Compound & Symmetry & Case & Method & Remark & Result & experiment \\
\hline
TiOsSi & Pnma & no spin & DFT (r2SCAN) & - & formation energy -0.80 eV per atom & - \\
Bi$_2$Pb$_2$Pt$_3$La$_2$ & P$\bar{4}$m2 & - & r2SCAN+rVV10 & - & magnetic moment 0.00 Bohr magnetons per atom & - \\
Mg$_3$TeS$_2$ & Cc & - & r2SCAN+rVV10 & - & theoretical density 2.86 g/cc; crystal binding energy relative to isolated atoms 3.76 eV per atom & - \\
NaK$_2$IF$_2$ & P4/mmm & - & DFT (r2SCAN) & - & Fröhlich coupling constant for electrons 3.77; electron Fröhlich polaron binding energy E$_{pol}$ 103.5 meV; large-polaron mass m$_{pol}$ (electrons) 0.938 m_0; Fröhlich polaron coupling constant α$_h$ of valence-band holes 9.63; high-frequency relative permittivity used in polaron modelling 2.49; zero-frequency permittivity ε(0) used in polaron modelling 6.8 & - \\
Eu$_3$Li$_4$Sb$_4$ & Immm & - & r2SCAN+rVV10 & - & bulk modulus 41 GPa & - \\
V2MoRuP4 & Fmm2 & - & DFT (r2SCAN) & - & magnetic moment 0.00 Bohr magnetons per atom & - \\
Lu7Ir2Te2 & Imm2 & - & DFT (r2SCAN) & - & formation energy -1.00 eV per atom & - \\
Pa$_2$CeO$_7$ & R$\bar{3}$m & - & r2SCAN+U & - & theoretical density 8.76 g/cc & - \\
TaZnO$_3$F & P2$_1$ & - & r2SCAN+rVV10 & - & theoretical density 7.48 g/cc; energy relative to the most stable decomposition products 26 meV atom⁻¹; crystal binding energy relative to isolated atoms 6.00 eV per atom & - \\
VOF & P2$_1$3 & - & r2SCAN+rVV10 & - & max. atomic moment 1.59 Bohr magnetons; μ_0M_s 0.79 T; magnetic energy difference ΔE = E$_{other}$ − E$_{FM}$ (lowest-energy other order) 84 meV per magnetic atom & - \\
NiCaLiO$_6$H$_5$ & P1 & - & a learned potential, which relaxed it where DFT didn't & - & volume after relaxation with a machine-learning potential only 7.95 A^3/atom; MLFF formation energy at the MLFF-optimized geometry -1.471 eV per atom; energy above hull after MLIP-only relaxation 99 meV atom⁻¹ & - \\
YBS$_3$ & P2$_1$/c & - & DFT (r2SCAN) & - & theoretical density 3.36 g/cc; energy relative to the most stable decomposition products 24 meV atom⁻¹; crystal binding energy relative to isolated atoms 5.26 eV per atom & - \\
Y$_5$Na$_2$Rb$_3$O$_{10}$ & P$\bar{1}$ & - & DFT (r2SCAN) & - & volume per atom 16.2 A^3/atom & - \\
Gd$_2$O$_2$CN$_2$ & P$\bar{3}$m1 & - & DFT-PBE & - & formation energy -2.11 eV per atom & - \\
Nb$_2$Ba$_4$O$_9$ & P$\bar{3}$m1 & - & DFT (r2SCAN) & - & volume per atom 16.9 A^3/atom & - \\
CaHo2ZrN4 & Fmm2 & - & DFT (r2SCAN) & - & formation energy -1.86 eV per atom & - \\
KCu3Te2 & C2/m & - & DFT (r2SCAN) & - & volume per atom 23.6 A^3/atom & volume 23.66 Å³/atom (diffraction) \\
Zn$_3$Na$_4$Ge$_2$P$_3$ & P3m1 & - & r2SCAN+rVV10 & - & theoretical density 3.52 g/cc; energy relative to the most stable decomposition products 38 meV atom⁻¹; crystal binding energy relative to isolated atoms 2.76 eV per atom; D(E$_F$) 0.06 per eV per atom & - \\
CdGaAlTe4 & I-4 & - & DFT (r2SCAN) & - & volume per atom 32.9 A^3/atom & - \\
RbClO$_4$ & Cmcm & - & rev-vdW-DF2 & - & theoretical density 2.89 g/cc & RbClO4 (Pnma): density 3.04 g/cm³ (298 K) \\
AgCsBr$_2$ & Cmcm & - & DFT-PBE & - & volume per atom 35.9 A^3/atom & volume 33.86 Å³/atom (diffraction) \\
LiSrSb & F-43m & - & DFT (r2SCAN) & - & volume per atom 34.0 A^3/atom & LiSrSb (Pnma): volume 27.29 Å³/atom (diffraction) \\
V$_3$NF$_5$ & Pmn2$_1$ & - & DFT (r2SCAN) & - & magnetic moment 0.00 Bohr magnetons per atom & - \\
spinel Co$_3$Se$_4$ & Fd$\bar{3}$m & - & DFT (r2SCAN) & the magnetic order is undecided & max. atomic moment 2.04 Bohr magnetons; μ_0M_s 0.00 T & - \\